Task: estimate the DFT (PBEsol) result for BaLi2O4Ti in I-42m.
Answer: static k value 11.1

In the lab, unstrained CSi (hexagonal, P63mc) shows a static permittivity of 9.66.
Q: What does DFT (PBEsol) give for 10H-CSi in P3m1 (+1% uniaxial strain parallel to [0001])?
A: The static k value is 10.7.

Task: estimate the r2SCAN meta-GGA result for As4CsMg3RbSi in P2.
Answer: static k value 11.8

Q: What does r2SCAN meta-GGA give for palmierite-type Ba3O8P2 (shear strain of +2.25% between the [1-100] and [11-20] directions)?
A: The static k value is 13.6.

Q: What does DFT (PBEsol) give for Br4I2Rb2Se in C2/m?
A: The static k value is 10.3.

Q: What does DFT (PBEsol) give for Be2SnSiP4 in I-4 (+3% biaxial strain in the (001) plane) (remark: doubtful)?
A: The static k value is 12.5.

Task: estimate the r²SCAN+D3(BJ)-ATM result for Al4CO4 in Cmc2_1 (-0.5% biaxial strain parallel to (001)).
Answer: static k value 5.9

Task: estimate the DFT (PBEsol) result for BaCa2Pb3S6 in C2/m.
Answer: static k value 29.5

Task: estimate the r²SCAN+D3(BJ)-ATM result for Mg3SSe2 in P3m1.
Answer: static k value 6.6

Q: What does r2SCAN meta-GGA give for Ba4HIN2 in R-3m (+1.5% uniaxial strain parallel to [0001])?
A: The static k value is 56.3.

As measured, unstrained BaO2 (C11, I4/mmm) has a static permittivity of 10.7 (at 2 MHz).
Q: What does DFT (PBEsol) give for tetragonal BaO2 (shear strain of +1.5% between the [001] and [110] directions)?
A: The static k value is 15.9.

Q: What does DFT (PBEsol) give for Al5As4In2P3 in R3m (-1% biaxial strain parallel to (0001)) (remark: doubtful)?
A: The static k value is 12.0.

Task: estimate the r2SCAN meta-GGA result for Na2SbTe4Y in P2/m.
Answer: static k value 36.6

Q: What does r²SCAN+D4 give for FH3K2Mg in Immm?
A: The static k value is 6.8.

In the lab, unstrained CaO (Fm-3m) shows a static permittivity of 11.8 (283 K, dielectric measurement at 2 MHz).
Q: What does r²SCAN+D3(BJ)-ATM give for rock-salt CaO in Fm-3m (+1.6% (111) biaxial strain, out-of-plane dimension fixed)?
A: The static k value is 15.0.

Experiment gives HfO3Sr (Pnma) a static permittivity of 31 (ceramic, at 1 MHz).
Task: estimate the r2SCAN meta-GGA result for tetragonal HfO3Sr in I4/mcm (remark: doubtful: two programs disagree under PBEsol).
Answer: static k value 34.3

Task: estimate the DFT (PBEsol) result for CaF8Pb3 in Pm-3m.
Answer: static k value 20.5

Q: What does SOGGA give for FrBiF6 in R-3?
A: The static k value is 5.8.

Q: What does DFT (PBEsol) give for CdMgS3Zn in Cc?
A: The static k value is 8.4.

Q: What does r2SCAN meta-GGA give for CaO6PdSb2 in R3 (at the lattice parameters of CaPdBi2O6)?
A: The static k value is 13.9.

Measurements on Ca2Nb2O7 (P21) find a static permittivity of 45 (298 K, approximate, at 50 MHz).
Q: What does r2SCAN meta-GGA give for Ca2Nb2O7 in C2/m?
A: The static k value is 11.0.

Q: What does r²SCAN+D4 give for AgCs5O2Te in P4/mmm?
A: The static k value is 9.5.

Q: What does r2SCAN meta-GGA give for Ga2SiTe in I-42d (+2% uniaxial strain parallel to [001]) (remark: doubtful)?
A: The static k value is 14.8.

Q: What does DFT (PBEsol) give for AlTaO4 in C2/m (on the lattice of GaTaO4)?
A: The static k value is 12.6.

Task: estimate the DFT (PBEsol) result for Ge2S6Sn in C2/c (at the lattice parameters of SnGe2Se6).
Answer: static k value 9.4

In the lab, unstrained CdS (P63mc) shows a static permittivity of 9.53 (300 K, for longitudinal acoustic mode).
Task: estimate the r²SCAN+D3(BJ)-ATM result for wurtzite CdS (+1% uniaxial strain parallel to [0001]).
Answer: static k value 8.8

Experimentally, unstrained AlBiO3 (rhombohedral, R3c) has a static permittivity of 94.2 (ceramic, 298 K).
Q: What does r2SCAN meta-GGA give for rhombohedral perovskite AlBiO3 (+2.4% (11-20) biaxial strain, out-of-plane dimension fixed)?
A: The static k value is 34.8.

Task: estimate the r2SCAN meta-GGA result for Po2Rb3Se2Ta in Fmm2.
Answer: static k value 7.6

Experimentally, unstrained B2BaO6Sn (R-3) has a static permittivity of 8.5 (low-temperature cofired ceramic).
Task: estimate the r2SCAN meta-GGA result for dolomite-type B2BaO6Sn (-1% biaxial strain parallel to (0001)).
Answer: static k value 9.9

Q: What does DFT (PBEsol) give for Al2C2Ca in P-3m1?
A: The static k value is 19.6.

Task: estimate the DFT (PBEsol) result for Ga2MgSe2Te2 in C2.
Answer: static k value 11.1

Task: estimate the DFT (PBEsol) result for LiCd2InSe4 in I-42m (remark: doubtful).
Answer: static k value 9.9